Calculated properties

Within r2SCAN+rVV10, Be2BP5O16 [P2] is found to have a volume per atom of 11 Å^3/atom. Within r²SCAN, Li3ScSb2 [P-3m1] is found to have a volume per atom of 20 Å^3/atom. Within GGA-PBEsol, monoclinic NiP2 is found to have a volume per atom of 14 Å^3/atom. In the lab, it shows a volume of 14.50 Å³/atom (diffraction). MgTi2N2 [P-3m1] was studied in r²SCAN, where its volume per atom equals 12 Å^3/atom. La2Ni2Br [Ama2] was studied in GGA-PBEsol, where its volume per atom equals 24 Å^3/atom. As4Te3S3 [P21] was studied in r2SCAN+rVV10, where its volume per atom equals 27 Å^3/atom. Na2PtI6 [P312] was studied in r2SCAN+rVV10, where its volume per atom equals 37 Å^3/atom. HgTaS2 [P63/mmc] was studied in r2SCAN+rVV10, where its volume per atom equals 21 Å^3/atom. Within r2SCAN+rVV10, LiIn3P2S2 [P-4m2] is found to have a volume per atom of 24 Å^3/atom. WSi2P4 [R3m] was studied in r2SCAN+rVV10, where its volume per atom equals 19 Å^3/atom. Within r2SCAN+rVV10, Hg3InSe4Br [P1] is found to have a volume per atom of 29 Å^3/atom. BaMn2Bi2 [I4/mmm] was studied in r²SCAN, where its volume per atom equals 30 Å^3/atom. Li3PdH4 [P-3m1] was studied in GGA-PBEsol, where its volume per atom equals 8 Å^3/atom. Within r²SCAN, AsPSe3 [R3] is found to have a volume per atom of 25 Å^3/atom. Within r²SCAN, NaBiMgO4 [Imma] is found to have a volume per atom of 13 Å^3/atom. Within PBE0, CaTa2O6 [P-31m] is found to have a volume per atom of 13 Å^3/atom. In the lab, CaTa2O6 (Pnma) shows a volume of 12.41 Å³/atom (diffraction). Cs2Pt3Se4 [Fmmm] was studied in GGA-PBE, where its volume per atom equals 31 Å^3/atom. Within r2SCAN+D4, Hg2SO4 [Pmma] is found to have a volume per atom of 17 Å^3/atom. As measured, Hg2SO4 (P2/c) has a volume of 16.59 Å³/atom (295 K, diffraction). Within r2SCAN+rVV10, Ti2O3(C2O4) [P-1] is found to have a volume per atom of 11 Å^3/atom. Within r2SCAN+rVV10, As2O2S [Pmn21] is found to have a volume per atom of 19 Å^3/atom. BiMnO3 [R3c] was studied in r2SCAN+rVV10, where its volume per atom equals 12 Å^3/atom. Within r2SCAN+rVV10, BeF2 [P41212] is found to have a volume per atom of 11 Å^3/atom. In the lab, BeF2 (P6222) shows a volume of 12.43 Å³/atom (diffraction). MgCdGeSe4 [Imma] was studied in r²SCAN, where its volume per atom equals 24 Å^3/atom. Within r²SCAN, BaN [C2/m] is found to have a volume per atom of 31 Å^3/atom. Sc2MgGaC [P4/mmm] was studied in r²SCAN, where its volume per atom equals 17 Å^3/atom. Within r2SCAN+rVV10, SrAg4Sb2 [R-3m] is found to have a volume per atom of 23 Å^3/atom. Measurements on it find a volume of 23.19 Å³/atom (295 K, diffraction). Ca2AuN [Cmcm] was studied in r²SCAN, where its volume per atom equals 20 Å^3/atom. As measured, it has a volume of 19.89 Å³/atom (diffraction). Within r2SCAN+rVV10, Li2BeSe2 [P2/m] is found to have a volume per atom of 17 Å^3/atom. NaBO2 [P21] was studied in r2SCAN+rVV10, where its volume per atom equals 10 Å^3/atom. In the lab, NaBO2 (R-3c) shows a volume of 11.08 Å³/atom (diffraction). Within HSE, AlAsO4 [I41md] is found to have a volume per atom of 9 Å^3/atom. Experimentally, AlAsO4 (P3121) has a volume of 13.66 Å³/atom (diffraction). BaPd2Sb2 [I4/mmm] was studied in r²SCAN, where its volume per atom equals 25 Å^3/atom. Within rev-vdW-DF2, BaHCl [P4/nmm] is found to have a volume per atom of 23 Å^3/atom. When it is measured, the volume is 23.32 Å³/atom (diffraction).